PBEsol run on AsHg2I (R3m, no. 160), (11-20) face, thickness t = 9.0 Å finished: CBM depth below vacuum = 3.92 eV
LDA run on ordered PbZr0.5Ti0.5O3 (P4mm, no. 99), vanadium replacing titanium, substitution level 1/4 finished: energy of substitution = 2.30 eV
PBEsol run on N3RuTiZr (P3m1, no. 156), sulfur replacing nitrogen (next to 3 Ru and 3 Ti), 16.7% S substitution finished: DOS near E_F (about ±0.4 eV) = 0.348 states/eV per atom
r2SCAN run on CHf2N3Zr2 (P-6m2, no. 187), neutral nitrogen vacancy (next to 6 Hf), 32-atom host supercell, chemical potentials taken from the elemental phases (remark: doubtful: it includes the strain energy of another functional's geometry) finished: formation enthalpy = 4.74 eV
LDA run on BiSb5Se2Te7 (Cm, no. 8), free-standing 2D crystal, 1-layer-thick film (remark: doubtful) finished: CBM depth below vacuum = 4.55 eV
PBE+D3(BJ) run on S4SnTa (P2/m, no. 10) finished: cell parameter a = 5.637 Å, b lattice parameter = 3.506 Å, length of lattice vector c = 6.482 Å
r2SCAN run on NaO3RbTi (C2/c, no. 15) finished: electron band mass = 2.07 m_e
PBE run on Fe, slab cut parallel to the (111) plane, approx. thickness 8 Å, Ru instead of the outermost Fe finished: magnetic moment per atom = 0.62 μB/atom
r2SCAN+SOC run on GeSiW (I4mm, no. 107), (1 0 0) face, thickness t = 9.8 Å finished: electron work function = 4.91 eV
AM05 run on MnP-type NiSi (Pnma, no. 62), (0 0 1) face, thickness t = 5.6 Å (remark: doubtful: it includes the strain energy of another functional's geometry) finished: specific surface energy = 2.17 J m-2
TPSS run on Cu7Pd (Pmmm, no. 47), cadmium replacing copper (site 4 of 4), 14.3% Cd substitution finished: DOS near E_F (about ±0.4 eV) = 0.301 states/eV per atom
SevenNet-l3i5 (machine-learned potential) run on ordered Cd0.2Zn0.8Te (Cm, no. 8) finished: atomic volume = 30.9 Å^3/atom
SevenNet-l3i5+D3(BJ) (machine-learned potential) run on low cristobalite (O2Si), (0 0 1) face, thickness t = 5.3 Å finished: specific surface energy = 2.13 J m-2 [experimental value: O2Si (amorphous): mean surface energy 0.259 J/m² (296 K, surface in air, HF solution calorimetry)]
PBEsol run on HNa (I4/mmm, no. 139), neutral sodium vacancy, biaxially strained by +0.5% in the (001) plane, supercell of 32 atoms, hydrogen-rich finished: formation enthalpy = 2.63 eV
vdW-DF-C09 run on cuprite (Cu2O), (1 1 1) face, thickness t = 9.8 Å (remark: doubtful: it includes the strain energy of another functional's geometry) finished: specific surface energy = 1.18 J m-2
PBE+D3(BJ) run on ordered SnS1.5Se0.5 (Pm, no. 6), free-standing 2D crystal, 1-layer-thick film finished: mean NN distance = 2.606 Å, thickness t measured between outermost atomic centres = 3.118 Å, cell parameter a = 3.705 Å, b lattice parameter = 6.408 Å
PBE run on MoNi4 (I4/m) finished: DOS near E_F (about ±0.2 eV) = 1.018 states/eV per atom
vdW-DF run on ZrS2 (P63/mmc), sheet, 1 layer finished: ionization potential = 6.88 eV [experimental value: ZrS2 (P-3m1): ionisation energy 6.9 eV (single crystal, (001) face, photoemission threshold)]
r2SCAN+rVV10 run on FO2RbS (P21/m, no. 11), (0 0 1) face, thickness t = 6.8 Å finished: CBM depth below vacuum = 1.71 eV
PET-OMat-S (machine-learned potential) run on B3CCr3V (Amm2, no. 38), (0 1 0) face, thickness t = 7.3 Å finished: specific surface energy = 3.50 J m-2
rSCAN run on MoSeTe (P-3m1), sheet, 2 layers finished: CBM depth below vacuum = 4.54 eV
PBEsol run on CoFePd (I4mm, no. 107), (1 0 0) face, thickness t = 5.8 Å finished: DOS near E_F (about ±0.2 eV) = 0.853 states/eV per atom, spin polarisation in the vicinity of the Fermi level = -62.22 %, largest on-site spin moment = 2.991 μB
PBE run on CdHgZnTe3 (Imm2) finished: bulk modulus = 37 GPa
PBEsol run on MgZnSe2 (R-3m), (10-10) surface, 7.7 Å film finished: ionization potential = 4.96 eV
PBE run on In2N6Sc3Y (Pmm2, no. 25), neutral nitrogen vacancy (site 5 of 6), 24-atom simulation cell (remark: doubtful) finished: total magnetic moment per cell = 0.341 μB, largest on-site spin moment = 0.035 μB
PBEsol run on cubic CTa finished: DOS near E_F (about ±0.4 eV) = 0.307 states/eV per atom
PBE run on HfScGaAl (Imma) finished: theoretical density = 7.044 g/cc, mean NN distance = 2.955 Å, cell parameter a = 6.129 Å, b lattice parameter = 8.039 Å, length of lattice vector c = 6.127 Å, mean bond length at the Sc site for 12-fold coordination = 2.991 Å
r2SCAN run on CHf2Sn MAX phase, neutral tin-on-hafnium antisite, 32-atom host supercell, chemical potentials taken from the elemental phases finished: formation enthalpy = 4.60 eV
vdW-DF-cx run on Ti3CN2 (P-3m1), (10-10) surface, 10.5 Å film finished: electron work function = 3.98 eV
PBEsol run on Hf3Ge2 (P4/mbm) finished: atomic volume = 18.3 Å^3/atom
r2SCAN run on ReSTe (I-4m2), neutral Re vacancy, 24-atom cell, from the pure elements (remark: doubtful: it includes the strain energy of another functional's geometry) finished: formation enthalpy = 2.47 eV
PBEsol run on In3AlP3Sb (R3m), neutral Sb vacancy, 32-atom cell, from the pure elements (remark: doubtful: it includes the strain energy of another functional's geometry) finished: formation enthalpy = 1.08 eV